Simulation summary

DFT-PBEsol run on body-centered tetragonal In finished: density of states within about 0.4 eV of the Fermi level = 0.450 states/eV per atom, highest zone-centre vibration of the computed cell = 119.1 cm⁻¹
TM run on TiCoNi (space group Imma) finished: density of states within about 0.4 eV of the Fermi level = 1.252 states/eV per atom, spin polarisation near the Fermi level = -19.38 %, largest spin moment on one atom = 0.911 μB
MS-PBEl run on cubic NiS (space group Fm-3m, cubic) finished: density of states within about 0.4 eV of the Fermi level = 0.656 states/eV per atom
DFT-PBEsol run on monoclinic Ta2NbV3AsP5 (space group Cm, monoclinic) finished: density of states within about 0.4 eV of the Fermi level = 0.337 states/eV per atom, energy of mixing from Ta2Nb4AsP5 and Ta2V4AsP5 in the Cm structure = 3.280 meV/atom
DFT-PBEsol run on monoclinic Ag2In (space group C2/c, monoclinic) finished: density of states within about 0.4 eV of the Fermi level = 0.275 states/eV per atom
hybrid DFT (HSE06) run on tetragonal MnZn3N (space group P4/mmm, tetragonal) finished: density of states within about 0.4 eV of the Fermi level = 0.254 states/eV per atom, spin polarisation near the Fermi level = 1.25 %, largest spin moment on one atom = 3.822 μB
optB86b-vdW run on θ-Al2Cu finished: density of states within about 0.4 eV of the Fermi level = 0.340 states/eV per atom
r2SCAN+rVV10 run on Ni4AlGe3 (space group Im-3m) finished: density of states within about 0.4 eV of the Fermi level = 0.368 states/eV per atom, energy of mixing from NiAl and NiGe in the Pm-3m structure = -1.210 meV/atom
r2SCAN+D3(BJ)+SOC run on tetragonal Zr2Ti4CuAgN2 (space group I4/mmm, tetragonal) finished: density of states within about 0.4 eV of the Fermi level = 0.711 states/eV per atom
PBEsol+SOC run on orthorhombic Ba2MnCo3Sb4 (space group C222, orthorhombic) finished: density of states within about 0.4 eV of the Fermi level = 0.912 states/eV per atom, largest spin moment on one atom = 3.102 μB, largest orbital moment on one atom, in size = 0.063 μB
SCAN run on tetragonal TaAu (space group P4/nmm, tetragonal), superlattice with 2/2 periodicity finished: density of states within about 0.4 eV of the Fermi level = 0.747 states/eV per atom
r2SCAN+SOC run on orthorhombic Ta4ZrNbW2Co4 (space group Amm2, orthorhombic) finished: density of states within about 0.4 eV of the Fermi level = 0.874 states/eV per atom
rVV10 run on Zr3PtSe8 (space group P-3m1) finished: density of states within about 0.4 eV of the Fermi level = 0.189 states/eV per atom, shear modulus (Hill average) = 23.79 GPa, Young's modulus (Hill average) = 59.07 GPa, elastic constant C11 = 114.1 GPa, elastic constant C12 = 28.67 GPa, elastic constant C13 = 14.81 GPa
DFT-PBEsol run on monoclinic CaLa2CoNi (space group Pm, monoclinic) finished: density of states within about 0.4 eV of the Fermi level = 0.929 states/eV per atom, highest zone-centre vibration of the computed cell = 170.2 cm⁻¹, energy of mixing from CaLa2Ni2 and CaLa2Co2 in the Cmmm structure = 2.949 meV/atom
DFT (LDA) run on Ca4TaNbAs6 (space group C2) finished: density of states within about 0.4 eV of the Fermi level = 0.218 states/eV per atom
DFT (LDA) run on monoclinic V2TaCrNb2C6 (space group C2, monoclinic) (remark: not the ground state) finished: density of states within about 0.4 eV of the Fermi level = 0.589 states/eV per atom, largest spin moment on one atom = 0.000 μB
r2SCAN+SOC run on trigonal Sn7Ge3PbSi (space group P3m1, trigonal), pressure: 1.5 GPa finished: density of states within about 0.4 eV of the Fermi level = 0.065 states/eV per atom
r2SCAN+SOC run on monoclinic Zr2Zn (space group C2/m, monoclinic) finished: density of states within about 0.4 eV of the Fermi level = 0.838 states/eV per atom
optB88-vdW run on orthorhombic Nb2VAu2 (space group Fmmm, orthorhombic) finished: density of states within about 0.4 eV of the Fermi level = 0.738 states/eV per atom
DFT (LDA) run on monoclinic Ag10InSn (space group C2/m, monoclinic), +1.5% (001) biaxial strain (remark: doubtful) finished: density of states within about 0.4 eV of the Fermi level = 0.267 states/eV per atom
DFT (r2SCAN) run on CrAu3 (space group Pm-3m) (remark: not the ground state) finished: density of states within about 0.4 eV of the Fermi level = 0.395 states/eV per atom, highest zone-centre vibration of the computed cell = 172.7 cm⁻¹, largest spin moment on one atom = 4.074 μB
r2SCAN+D3(BJ) run on orthorhombic TaW5Li4 (space group Cmmm, orthorhombic) finished: density of states within about 0.4 eV of the Fermi level = 0.828 states/eV per atom
mBEEF run on cubic Cu3Sn (space group Pm-3m, cubic) finished: density of states within about 0.4 eV of the Fermi level = 0.280 states/eV per atom
WC run on orthorhombic ZrNiB4 (space group Cmmm, orthorhombic) finished: density of states within about 0.4 eV of the Fermi level = 0.302 states/eV per atom
PBEsol+SOC run on ZrNb2WS8 (space group P3m1) finished: density of states within about 0.4 eV of the Fermi level = 0.459 states/eV per atom
DFT (r2SCAN) run on orthorhombic Pd9AlIn2 (space group Immm, orthorhombic), (001) in-plane biaxial strain of +2.4%, no out-of-plane cell relaxation finished: density of states within about 0.4 eV of the Fermi level = 0.490 states/eV per atom, energy relative to the unstrained cell = 18.34 meV/atom, mean in-plane stress, positive in tension = 7.315 GPa
TPSS run on orthorhombic Yb2Ag3RuSi4 (space group C222, orthorhombic) finished: density of states within about 0.4 eV of the Fermi level = 0.456 states/eV per atom
hybrid DFT (HSE06) run on orthorhombic CoGe (space group Pnma, orthorhombic) finished: density of states within about 0.4 eV of the Fermi level = 0.343 states/eV per atom
WC run on tetragonal ZrTi5C6 (space group P4/mmm, tetragonal) finished: density of states within about 0.4 eV of the Fermi level = 0.166 states/eV per atom
rev-vdW-DF2+SOC run on theta-MnN (space group I4/mmm, tetragonal), (001) in-plane biaxial strain of +2.4%, no out-of-plane cell relaxation finished: density of states within about 0.4 eV of the Fermi level = 0.446 states/eV per atom, largest spin moment on one atom = 3.239 μB, largest orbital moment on one atom, in size = 0.004 μB [expt.: unstrained MnN (theta-MnN, tetragonally distorted NaCl type, I4/mmm): ordered moment = 3.3 μB (for Mn, 300 K, neutron powder diffraction)]
DFT-PBEsol run on tetragonal YFeC (space group P4/nmm, tetragonal) finished: density of states within about 0.4 eV of the Fermi level = 0.807 states/eV per atom, highest zone-centre vibration of the computed cell = 567.8 cm⁻¹
SG4 run on Zr6Ta3Ir2Rh (space group Cmmm), +2.25% biaxial strain in the (100) plane, other dimensions held finished: density of states within about 0.4 eV of the Fermi level = 0.927 states/eV per atom, energy relative to the unstrained cell = 20.12 meV/atom, mean in-plane stress, positive in tension = 7.460 GPa